When C10H14CdN4O4 [#2] is calculated with r2SCAN+rVV10, the cell volume per atom is 9 Å³ per atom. When C10H14CdN4O4 (P-1) is measured, the volume is 10.08 Å³/atom (293 K, diffraction).
When Ba2Pt2Ga3Sn [#8] is calculated with r²SCAN, the cell volume per atom is 25 Å³ per atom.